Computed values

Y₂Co₃Ru (R3̄m, #166), (022̄1) slab | r2SCAN | surface energy: 1.73 J/m2
Li₂Co(PO₄)F (Pnma, #62) | r2SCAN+U | net magnetic moment: 0.00 μB/atom
D019 WCo₃ | r2SCAN | volume: 11.5 Å³/atom; vs experiment: volume = 11.69 Å³/atom (diffraction)
Cs₃MnI₆ (P2₁/c, #14) | r2SCAN+U+rVV10 | bulk modulus: 10 GPa
TaFeAs₂ (Pnma, #62) | r2SCAN+rVV10 | net magnetic moment: 0.68 μB/atom
CeThO₄ (R3̄m, #166) | r2SCAN | density: 8.60 g/cm³ | energy above competing phases: 9 meV/atom | cohesive energy: 7.49 eV/atom
Co₆RhPt (P4/mmm, #123) | r2SCAN | formation energy: -0.04 eV/atom
BaCuFeO₃ (Pc, #7) | r2SCAN+U | formation energy: -1.84 eV/atom
Au₅SbS₄ (R3, #146) | r2SCAN+rVV10 | density: 7.77 g/cm³ | energy above competing phases: 140 meV/atom | cohesive energy: 3.40 eV/atom
ScRu3Ge (P4/nmm) | r2SCAN | density: 8.92 g/cm³ | energy above competing phases: 110 meV/atom | cohesive energy: 5.76 eV/atom | states at Fermi level: 0.67 per eV per atom
Ti₂Co₃RhSn₂ (Pn3̄m, #224), (111) slab | r2SCAN | surface energy: 2.37 J/m2
La2CoN2 (I4/mmm) | r2SCAN+rVV10 | theoretical band gap: 0.00 eV
Co₂RuSb₄ (I4/mmm, #139) | r2SCAN+rVV10 | formation energy: 0.14 eV/atom
MgBeSe₂ (I4̄2d, #122) | r2SCAN+rVV10 | net magnetic moment: 0.00 μB/atom
AlZrMoS5 (R3m) | r2SCAN+rVV10 (remark: the magnetic order is undecided) | largest atomic moment: 0.19 μB | magnetisation: 0.02 T | size of the spin polarisation at Fermi level: 33 % | lead of parallel spins over the best other order: 0.0 meV per magnetic atom
Ba₂LuO₃(O₂) (Cm, #8) | r2SCAN | theoretical least direct gap: 0.27 eV
K₃BaNb₂Mo₂O₁₂ (Fdd2, #43) | r2SCAN | theoretical band gap: 0.00 eV
Bi₂NiHfO₆ (P1̄, #2) | r2SCAN+U+rVV10 | formation energy: -2.04 eV/atom
Cr2HfGeSe6 (Fdd2) | r2SCAN | density: 6.00 g/cm³ | energy above competing phases: 64 meV/atom | cohesive energy: 4.11 eV/atom
Ba₄Mn₂ScSbO₁₀F (I4₁md, #109) | r2SCAN | largest atomic moment: 3.83 μB | magnetisation: 0.00 T | lead of parallel spins over the best other order: -21 meV per magnetic atom
VTlH (P2₁/m, #11) | r2SCAN | density: 9.51 g/cm³ | energy above competing phases: 418 meV/atom | cohesive energy: 2.80 eV/atom | states at Fermi level: 0.18 per eV per atom
SbTe₃ (R3̄m, #166) | r2SCAN+rVV10 | density: 6.70 g/cm³ | energy above competing phases: 110 meV/atom | cohesive energy: 2.55 eV/atom | states at Fermi level: 0.57 per eV per atom
Sr₂Nb₂O₅ (P4/mmm, #123) | r2SCAN | formation energy: -2.75 eV/atom
Au₂SnO₄ (P1̄, #2) | r2SCAN+rVV10 | net magnetic moment: 0.00 μB/atom
Lu₃CuO₅ (P31m, #157) | r2SCAN | formation energy: -3.21 eV/atom
ZnMn₃Te₄ (P3̄m1, #164) | r2SCAN+rVV10 | density: 5.21 g/cm³ | energy above competing phases: 49 meV/atom | cohesive energy: 3.27 eV/atom
Al₂TiTe₅ (P2₁/m, #11) | r2SCAN+rVV10 | density: 4.87 g/cm³ | energy above competing phases: 39 meV/atom | cohesive energy: 3.72 eV/atom | states at Fermi level: 0.22 per eV per atom
V3Mn2C4 (P-3m1) | r2SCAN | formation energy: -0.38 eV/atom
α-HgCrO₄ | r2SCAN | volume: 14.5 Å³/atom
MoTe (R3̄m, #166) | r2SCAN+rVV10 | net magnetic moment: 0.00 μB/atom
ZnAu2SiS4 (I-4) | r2SCAN | volume: 20.4 Å³/atom
LiBC (P6̄m2, #187) | r2SCAN | theoretical band gap: 0.00 eV